- pyrochlore lanthanum hafnium oxide (Fd-3m): DFT-r2SCAN cell volume per atom 14.2 A^3/atom
- KNaSr2Ti2Ta2N8 (P4/nmm): DFT-r2SCAN magnetization M 0.00 μB/atom
- Ag2Ba4As2SeS (P-3m1): DFT-HSE06 calculated band-gap energy 1.06 eV
- Mg8Ni5O16 (Pmmm), (001) surface: DFT-r2SCAN (remark: may be polar) surface energy per unit area 1.36 J/m^2
- Pd5Pb (P6/mmm), (10-10) surface: DFT-r2SCAN (remark: perhaps lowered by a distortion) surface energy per unit area 1.01 J/m^2
- Al16RuLa47 (I4/mmm): DFT-PBEsol calculated band-gap energy 0.00 eV
- Mo2WTe6 (Cmcm): optB86b-vdW volumetric mass density 8.30 g/cm^3, decomposition energy (negative if stable) 7 meV per atom
- ZnLi4TeO6 (C2/m): DFT-HSE06 magnetization M 0.00 μB/atom
- Ru8Ba7O32 (P1): r²SCAN+U cell volume per atom 17.6 A^3/atom
- NiIrP (P4/nmm), (111) surface, slab: large: DFT-r2SCAN r2SCAN-calculated adsorption energy E_ads for H2O -0.62 eV, r2SCAN-calculated adsorption energy E_ads for NH3 -1.05 eV, r2SCAN adsorption energy difference (H2O minus NH3) 0.43 eV
- ScSbS3 (Pnma): DFT-r2SCAN modulus of elasticity in shear 21 GPa, modulus of elasticity 51 GPa
- CaSrO2 (P4/mmm): DFT-HSE06 calculated band-gap energy 4.94 eV
- CdSnN2 (Pna21): DFT-r2SCAN magnetization M 0.00 μB/atom
- Ni12Ge4SiTe7 (R3m): DFT-r2SCAN cell volume per atom 18.7 A^3/atom
- ScBiSe3 (Pnma): DFT-HSE06 calculated direct gap Eg^dir 1.78 eV
- Al3VZr2 (P4/mmm), (110)-oriented surface: DFT-r2SCAN surface energy per unit area 1.65 J/m^2
- CdCu16Sr7Si8Se32 (C2), (001)-oriented surface: DFT-r2SCAN (remark: perhaps lowered by a distortion) surface energy per unit area 0.49 J/m^2
- Be4ZnSe5 (P21): r²SCAN+rVV10 volumetric mass density 4.57 g/cm^3, decomposition energy (negative if stable) 14 meV per atom, cohesive energy of the solid 3.98 eV/atom
- CrMnFe14Co6Al2 (Pmm2): DFT-r2SCAN (remark: the magnetic order is undecided) magnetization M 2.02 μB/atom
- Ba(O2)2 (Immm): r²SCAN+rVV10 volumetric mass density 4.08 g/cm^3, decomposition energy (negative if stable) 92 meV per atom, cohesive energy of the solid 3.96 eV/atom, electronic density of states at the Fermi level N(EF) 0.29 per eV per atom
- CsNaMnAs2O6 (P21/c): r²SCAN+U cell volume per atom 18.5 A^3/atom
- Sr3Sc2O5Cl2 (I4/mmm): DFT-HSE06 calculated band-gap energy 5.78 eV
- BC18O2F15 (P-1), point defect N(O): the study of a defect (r²SCAN+rVV10, along one configuration coordinate) total Huang-Rhys (HR) factor of the defect centre 3.2, room-temperature linewidth of the acceptor emission band 0.54 eV
- GaSc3O6 (Ia-3): DFT-HSE06 calculated direct gap Eg^dir 4.43 eV, volumetric mass density 4.39 g/cm^3, decomposition energy (negative if stable) 44 meV per atom
- Be7HgTe8 (C2): r²SCAN+rVV10 volumetric mass density 5.60 g/cm^3, decomposition energy (negative if stable) 19 meV per atom, cohesive energy of the solid 3.39 eV/atom
- MnP-type MoAs (Pnma), (101) surface: RPBE ΔE_O (RPBE) -0.36 eV, ΔE_N (RPBE) -0.12 eV, nitrogen adsorption energy minus oxygen adsorption energy calculated with the RPBE functional 0.24 eV
- Ge7As5 (C2/m): DFT-r2SCAN modulus of elasticity in shear 12 GPa, modulus of elasticity 29 GPa
- NaGeO4H3 (R-3): r²SCAN+rVV10 cell volume per atom 10.3 A^3/atom
- Lu3As5O12 (R3): DFT-r2SCAN cell volume per atom 14.2 A^3/atom
- MnCa6N5 (P63/mcm), (10-13)-oriented surface: DFT-r2SCAN (remark: may be polar) surface energy per unit area 1.05 J/m^2
- MgZn10Al18HfO40 (C2/m), neutral O vacancy: DFT-r2SCAN total magnetic moment change ΔM upon vacancy formation 0.00 Bohr magnetons
- TeO3 (R-3c): r²SCAN+rVV10 cell volume per atom 11.3 A^3/atom [expt.: volume = 11.35 Å³/atom (diffraction)]